First-principles data

According to hybrid DFT (HSE06), Nb8Ti3HfZn4Pb16O48 [Cm] has a calculated band gap of 2.79 eV. According to hybrid DFT (HSE06), ordered Cd0.2Zn0.8S [R3m] has a calculated band gap of 2.75 eV. Measurements on Cd0.2Zn0.8S (alloy, F-43m) find a band gap of 3.25 eV (film, 190 nm, optical absorption). At the hybrid DFT (HSE06) level, Gd2Te3 [P-4m2] shows a calculated band gap of 0.41 eV. According to HSEsol, AgBaSF [P4/nmm] has a calculated band gap of 2.50 eV. At the G0W0 with spin-orbit coupling level, 3R-MoS2 [R3m] shows a calculated band gap of 1.37 eV. According to an optimally tuned hybrid with spin-orbit coupling, Sr3CoC3N3 [P6_3/m] has a calculated band gap of 1.90 eV. According to DFT (r2SCAN), Ca2RhZn6 [R-3m] has a calculated band gap of 0.00 eV. According to DFT (r2SCAN), the zirconium titanium lead nitride Zr3TiPb2N2 [P3m1] has a calculated band gap of 0.00 eV. According to hybrid DFT (HSE06), the titanium tin oxide TiSnO3 [R-3] has a calculated band gap of 2.58 eV. In experiments on TiSnO3 (R-3), the band gap is 1.82 eV (powder, diffuse reflectance). According to hybrid DFT (HSE06), Ba7La16Cu4Pt4VO40 [P1] has a calculated band gap of 2.26 eV. According to DFT (r2SCAN), K3I2Br [P-3m1] has a calculated band gap of 4.47 eV. At the DFT (r2SCAN) level, the dysprosium molybdenum oxide Dy6MoO12 [R-3] (remark: 4f levels left out) shows a calculated band gap of 2.52 eV. According to hybrid DFT (HSE06), the lithium zirconium sulfide Li4Zr3S8 [P4_132] has a calculated band gap of 2.38 eV. According to r²SCAN+rVV10, layered perovskite Ti2La2O7 [P2_1] has a calculated band gap of 3.29 eV. In experiments on Ti2La2O7 (P21), the band gap is 3.8 eV (monoclinic perovskite). At the PBE0 level, scheelite-type ScVO4 [I41/a] shows a calculated band gap of 4.88 eV. Experiment gives ScVO4 (I41/amd) an optical gap of 3.49 eV (77 K, lowest band of the luminescence excitation spectrum). At the DFT (r2SCAN) level, the lanthanum molybdenum carbide La2Mo2C3 [C2/m] shows a calculated band gap of 0.00 eV. At the hybrid DFT (HSE06) level, the thallium cadmium tin telluride Tl2CdSnTe4 [I-42m] shows a calculated band gap of 0.76 eV. According to DD-r²SCANH with spin-orbit coupling, the niobium vanadium oxide NbVO5 [P4/nmm] has a calculated band gap of 3.70 eV. At the hybrid DFT (HSE06) level, the zinc titanium nitride ZnTiN2 [I-42d] shows a calculated band gap of 2.74 eV. According to r²SCAN+rVV10, Cd3(BO3)2 [P-1] has a calculated band gap of 2.19 eV. According to DD-r²SCANH with spin-orbit coupling, SnZn2GeN4 [Pmn2_1] has a calculated band gap of 2.17 eV. At the hybrid DFT (HSE06) level, the lanthanum magnesium manganese oxide La2MgMnO6 [R-3] shows a calculated band gap of 4.18 eV. At the hybrid DFT (HSE06) level, the bismuth oxide Bi16O25 [I-42m] shows a calculated band gap of 0.59 eV. At the hybrid DFT (HSE06) level, Bi4SeS5 [P21/m] shows a calculated band gap of 1.88 eV. At the r²SCANh level, ordered inverse spinel TiMn2O4 shows a calculated band gap of 2.26 eV. According to hybrid DFT (HSE06), the zirconium titanium nitride Zr5TiN6 [C2/m] has a calculated band gap of 0.00 eV. At the hybrid DFT (HSE06) level, InCuTeS [Cc] shows a calculated band gap of 1.08 eV. At the G0W0 with spin-orbit coupling level, ordered InTe0.5S2.5 [P1] shows a calculated band gap of 2.81 eV. At the hybrid DFT (HSE06) level, the strontium zirconium titanium oxide Sr4Zr3TiO12 [I4mm] shows a calculated band gap of 4.40 eV. According to DFT (r2SCAN), CeHfNi2 [Amm2] has a calculated band gap of 0.00 eV. At the hybrid DFT (HSE06) level, Y2(CN2)3 [R-3c] shows a calculated band gap of 5.25 eV. At the hybrid DFT (HSE06) level, GeBrF [Pnma] shows a calculated band gap of 3.95 eV.